First-principles data

crystal & symmetry & case & method & remark & result & measured \\
\hline
hexagonal MoSeTe & P6₃mc & substitutional Sb on the Se site, (0001)-oriented, in-plane biaxial strain of +1%, 1 of 8 sites doped & PBE+D3(BJ) & - & ΔE_sub 1.6 eV & - \\
sudburyite (PdSb) & - & (101̄0) surface plane, 3.5-Å-thick slab & PBE & - & DOS within ~0.2 eV of E_F 0.793 states/eV per atom & - \\
PdAu & - & (001) thin film, approx. thickness: 12 Å, orientation: {111} (parent cubic basis) & LDA & - & calculated band gap E_g 0.0 eV & - \\
tetragonal Nb₃NiZn & I4mm & - & PET-OMat-S (machine-learned potential) & - & volume 16 A^3/atom & - \\
monoclinic Ba₂N₂C₂S₂ICl & Pm & - & HSE06@PBE & - & calculated band gap E_g 5.2 eV & - \\
K4Br3Cl & Im-3m & - & r²SCAN+D4 & - & volume 30 A^3/atom & - \\
rhombohedral FePd & R3̄m & (112̄0) surface plane, 4.0-Å-thick slab & PBE & - & work function 4.5 eV & - \\
Ge2Se3S & P1 & - & MACE-MPA-0 (machine-learned potential) & - & ΔE_f -0.3 eV per atom & - \\
orthorhombic NiFe & Pmma & (001) surface plane, 17.2-Å-thick slab & PBEsol & - & DOS within ~0.2 eV of E_F 0.817 states/eV per atom; spin polarization near the Fermi level -53.36 %; maximum local spin moment 2.798 μB & - \\
rhombohedral CdSnAs₂ & R3̄m & - & r²SCAN & - & DOS within ~0.4 eV of E_F 0.470 states/eV per atom & - \\
orthorhombic W₂S₃Te & Imm2 & neutral S-on-W antisite (site 3 of 3), 24-atom supercell & PBE+D3(BJ) & - & calculated largest eigenvalue gap in the neighborhood of the Fermi level 0.313 eV; calculated energy of the lowest unoccupied state relative to the highest occupied state 0.000 eV & - \\
orthorhombic FeSb₂ & Pnnm & - & PBEsol & - & volume 19 A^3/atom & volume = 20.32 Å³/atom (diffraction) \\
B1 InAs & - & (001) surface plane, 14.1-Å-thick slab & PBEsol & - & average nearest-neighbor distance ⟨d_NN⟩ 2.789 Å; film thickness (nucleus to nucleus) 11.49 Å; shortest nearest-neighbor distance 2.727 Å & - \\
C14 Laves phase ZrRu₂ & - & neutral vacancy on the Zr sublattice, 36-atom supercell, Ru-rich conditions & SevenNet-0 (machine-learned potential) & - & defect formation energy 2.1 eV & - \\
NbSnS2 & P63/mmc & Mn substituting for Sn, 1 in 8 & r²SCAN & - & DOS within ~0.4 eV of E_F 0.331 states/eV per atom; spin polarization near the Fermi level 4.04 %; total spin magnetic moment of the cell 4.41 μB; maximum local spin moment 4.372 μB & - \\
B1 YBi & - & neutral vacancy on the Y sublattice, 32-atom supercell, Y-rich conditions & r²SCAN+SOC & doubtful: it includes the strain energy of another functional's geometry & defect formation energy 3.6 eV & - \\
orthorhombic Ti₂Pd₃ & Cmcm & (001) surface plane, 9.1-Å-thick slab & PBE & - & work function 4.3 eV & - \\
trigonal VSeTe & P3̄m1 & atomically thin sheet, 2 ML & LDA & - & total magnetic moment per atom 0.3 μB per atom & - \\
Zr2S3Se & P3m1 & neutral Se-on-S antisite (site 2 of 3), 24-atom cell & r²SCAN & - & DOS within ~0.4 eV of E_F 0.126 states/eV per atom & - \\
Ti2TaPd3SiGe2 & Pm & - & PBEsol & - & calculated band gap E_g 0.0 eV & - \\
Na3Ag2Cl5 & Immm & - & PBEsol & doubtful & orientationally averaged effective hole mass (harmonic average) 1.165 m_0 & - \\
cubic Li₈S₃O & Pm3̄m & - & r²SCAN & - & volume 13 A^3/atom & - \\
orthorhombic Y₂S₃ & Pbcn & - & MACE-MPA-0 (machine-learned potential) & - & ΔE_f -2.1 eV per atom & Y2S3 (P21/m): formation enthalpy = -1180 kJ/mol, or -2.446 eV/atom (298 K) \\
orthorhombic CrO₃ & Ama2 & substitutional N on the O site (site 2 of 3), site fraction 1/24 & LDA & doubtful: it includes the strain energy of another functional's geometry & ΔE_sub 4.2 eV & - \\